- monoclinic ReRb3O5 (P21/c), (101) slab: DFT (r2SCAN) surface energy γ 0.23 J m⁻²
- monoclinic RuBiO4 (P21/c): r²SCAN+U magnetic moment 0.00 μB per atom
- tetragonal Tc5W2Ge2 (I4/mmm): DFT-PBEsol bulk modulus 280 GPa
- cubic NbBi2NaO6 (Pa-3), (111) slab: r²SCAN+U (remark: perhaps lowered by a distortion) surface energy γ 0.67 J m⁻²
- triclinic LuBiB15C11N15H26Te3 (P1): r²SCAN with spin-orbit coupling CBM spin splitting (r2SCAN) 108 meV, CBM k-linear spin-splitting strength (r2SCAN+SOC) 1.67 eV Å, Rashba-like share of the spin pattern at the bottom of the conduction band (r2SCAN meta-GGA) 100 %, uniaxial spin fraction at the CB edge (r2SCAN) 53 %, overall uniaxial spin fraction at the conduction band minimum in r²SCAN 53 %, valley splitting energy at the top of the valence band with the r2SCAN meta-GGA 0.000 meV
- triclinic ordered HgAs0.75P1.25 (P1): r²SCAN+rVV10 modulus of rigidity 27 GPa, Young's modulus (Y) 70 GPa
- orthorhombic GaSmS3 (Pnma): DFT (r2SCAN) density ρ 4.89 g/cm3, energy relative to competing phases 74 meV per atom
- Sr3WO6 (Cc): r²SCANh magnetic moment 0.00 μB per atom
- orthorhombic AgSi2AsP2 (Imm2): DFT (r2SCAN) volume per atom 20.1 Å³ per atom
- rhombohedral Bi2PbAl9Sb7Te (R3m): DFT (r2SCAN) magnetic moment 0.00 μB per atom
- TlBaLaSc2S6 (Cc): DFT (r2SCAN) calculated smallest direct gap 1.88 eV
- monoclinic Y3Ge7 (C2/m): DFT (r2SCAN) density ρ 6.13 g/cm3, energy of cohesion 4.50 eV atom⁻¹, density of states at the Fermi level 0.27 per eV per atom
- tetragonal PtLi2Ge2 (I41/amd): DFT (r2SCAN) magnetic moment 0.00 μB per atom
- tetragonal SnGa2CdSb4 (I-4): hybrid DFT (HSE06) calculated smallest direct gap 0.24 eV
- tetragonal Ga6CdAs4Se4 (P-42m): r²SCAN+rVV10 modulus of rigidity 31 GPa, Young's modulus (Y) 77 GPa
- orthorhombic AlPd3Ca3 (Cmcm): DFT (r2SCAN) formation energy -0.74 eV atom⁻¹
- monoclinic PbNb2O6 (lead metaniobate) (C2/c): hybrid DFT (HSE06) κL along a at room temperature (HSE06, BTE) 2.27 W/(m·K), κ_lat along the b axis at room temperature from the phonon Boltzmann equation in HSE06 2.76 W/(m·K), BTE-predicted c-direction phonon thermal conductivity κph at room temperature in HSE06 3.22 W/(m·K), phonon MFP at 50% of cumulative κL at room temperature from the HSE06 Boltzmann transport equation 14.3 nm, isotropic average of κl at room temperature in the absence of isotopic disorder (HSE06 Boltzmann transport calculation) 2.76 W/(m·K), Γ_4ph/Γ_total of heat-carrying modes (300 K, BTE, HSE06) 9.4 %
- orthorhombic Al2TiO5 (aluminum titanate) (Pnma): hybrid DFT (HSE06) calculated electronic band gap 4.78 eV
- hexagonal IrOs2Re4 (P63/mmc): Meep, on r²SCAN polarization extinction ratio (PER) of the wire grid at 365 nm 45.6 dB, pass-axis transmittance of the wire grid at 365 nm 62 %
- tetragonal ZnAg2GeTe4 (I-4), temperature: 300: Boltzmann equation in the hybrid HSE06 HSE06-BTE ⟨κl⟩ at room temperature 1.58 W/(m·K), HSE06-BTE phonon thermal conductivity at room temperature, minimised over all directions 1.56 W/(m·K), κL,max/κL,min at room temperature (HSE06, BTE) 1.03, phonon ⟨Γ/ω⟩ at room temperature (HSE06, BTE) 3.40 %
- orthorhombic ordered Ga0.2Al0.8P (Cmc21): hybrid DFT (HSE06) calculated electronic band gap 2.53 eV
- monoclinic LuBO3 (lutetium borate) (C2/c): hybrid DFT (HSE06) calculated smallest direct gap 7.41 eV
- Y2Al2C3 (R-3m): DFT (r2SCAN) modulus of rigidity 115 GPa, Young's modulus (Y) 273 GPa
- rhombohedral Mn3Ca2O8 (R-3m), temperature: 300: DFT (r2SCAN) (remark: without scattering by spins) phonon thermal conductivity κph in the direction where it is highest, from the Boltzmann equation with r2SCAN at room temperature 22.75 W/(m·K), mean κ_lat at room temperature with no phonon–isotope scattering (r2SCAN phonon BTE) 20.67 W/(m·K), BTE-calculated LTC along the a axis at room temperature using r2SCAN 22.75 W/(m·K), κL along b at room temperature (r2SCAN, phonon BTE) 22.75 W/(m·K), κph ∥ c (300 K, BTE, r2SCAN) 15.98 W/(m·K)
- rhombohedral SrC2O2N2 (strontium cyanate) (R3c): r²SCANh, of the electrons alone, at long wavelengths refraction index 1.715, Δn 0.286
- orthorhombic ordered MgSe0.5S0.5 (Pna21): DFT (r2SCAN) electronic part of the relative permittivity at the r²SCAN level 4.01
- Sc3C4 (I4/m), (110) surface: DFT (r2SCAN) vacuum work function 3.05 eV
- BaGeTeO6 (P312): Boltzmann equation in r²SCAN coherence fraction κC/(κP + κC) at room temperature from r2SCAN BTE calculations 2.17 %, ratio of largest to smallest principal lattice thermal conductivity at room temperature from the phonon Boltzmann equation at the r²SCAN level 2.19, r2SCAN BTE phonon thermal conductivity κph in the direction of poorest heat conduction at room temperature 4.61 W/(m·K), average phonon broadening relative to mode frequency at room temperature from the BTE with the r2SCAN functional 1.11 %, isotropic average of the lattice thermal conductivity tensor at room temperature (Boltzmann transport, r2SCAN meta-GGA) 8.27 W/(m·K), average lattice thermal conductivity at room temperature for a grain size of 20 nm (r2SCAN) 3.7 W/(m·K)
- triclinic CaGe4Se5 (P1): r²SCAN+rVV10 density ρ 5.05 g/cm3, energy relative to competing phases 76 meV per atom, energy of cohesion 3.78 eV atom⁻¹
- trigonal Nb6Mg2YbO11 (P-3m1): DFT (r2SCAN) (remark: the magnetic order is undecided) maximum local magnetic moment 0.31 Bohr magnetons, magnetic polarization J 0.00 T, magnitude of the spin polarisation of the Fermi-level density of states 67 %, magnetic energy difference ΔE = E_other − EFM (lowest-energy other order) 0.0 meV per magnetic atom
- CaFe2O4-type calcium gallate: DFT (r2SCAN) volume per atom 10.3 Å³ per atom [expt.: CaGa2O4 (P21/c): volume 13.29 Å³/atom (diffraction)]
- triclinic Al6OsFe8Si9 (P-1), temperature: 300: DFT (r2SCAN) relative weight of four-phonon processes in the scattering of heat-conducting phonons at room temperature (r2SCAN Boltzmann transport) 2.9 %, Λ50 at room temperature (phonon BTE, r2SCAN) 74.1 nm